Within HSE06+D3(BJ), InTeBr [C2/m, #12] is found to have a calculated minimum direct energy gap of 1.877 eV.
Within HSE06+D3(BJ), SiSe₂ [C222₁, #20] is found to have a calculated minimum direct energy gap of 2.694 eV.
Within MVS, YWAs3 [P21/m] is found to have a strong-absorption onset (α = 10 μm⁻¹) of 0.698 eV, a reflectivity R(λ = 589 nm) of 39.70 %, a n(589 nm) of 2.674, an imaginary part of the refractive index at 589 nm of 2.059, a n(193 nm) of 1.616 and an imaginary part of the refractive index at 193 nm of 1.643.
GaCuSeTe [R3m, #160] was studied in WC (remark: doubtful), where its mean magnitude of the group velocity on the Fermi surface equals 3.807 10⁵ m/s.
SnAg₅Sb [P4/mmm, #123] was studied in DFT-r2SCAN, where its N(E) within ~0.2 eV of EF equals 0.284 states/eV per atom.
Within DD-RSH-CAM, cubic CaSiO₃ perovskite [Pm3̄m, #221] (-1.5% uniaxial strain along [001]) is found to have a calculated minimum direct energy gap of 8.535 eV.
AgScSrTe₃ [P2₁/m, #11] was studied in optPBE-vdW, where its ΔHf equals -1.2 eV atom⁻¹.
Zn₄Cd₂Sc₈MgCa [P2/m, #10] was studied in MACE-MPA-0 (machine-learned potential), where its ΔHf equals -0.2 eV atom⁻¹.
Experiment gives C4H5F3O3 (P-1) a = 5.863, b = 5.987, c = 9.609 Å (single crystal, 100 K, single-crystal X-ray diffraction, on the paper's own axes). Within HSE06+D3, C4H5F3O3 [P-1] (at 4.5 GPa) is found to have an a-axis length of 5.673 Å, a lattice constant b of 5.619 Å, a c-axis lattice parameter of 8.820 Å, a density of 2.167 g/cc, an average nearest-neighbor distance of 1.168 Å and a shortest bond length from C to its first coordination sphere of 1.081 Å.
Within rigid-ion Morse (force field), NiGeO₃ [R32, #155] is found to have an arithmetic mean of the Voigt and Reuss shear moduli of 102.0 GPa, a Young's modulus E in the Hill approximation of 263.3 GPa, a c11 of 347.9 GPa, a c12 of 147.7 GPa, a c13 of 119.0 GPa and a c33 of 417.5 GPa.
Fe5Zn [P4/mmm] was studied in BLYP, where its N(E) within ~0.2 eV of EF equals 0.882 states/eV per atom, its DOS spin polarization near EF equals -9.64 % and its maximum local spin moment equals 2.368 Bohr magnetons.
Within PET-OMAD-S (machine-learned potential), Hg₂SnMg₂S₅ [R3m, #160] (at 12 GPa) is found to have a mean atomic volume of 17 Å³/atom.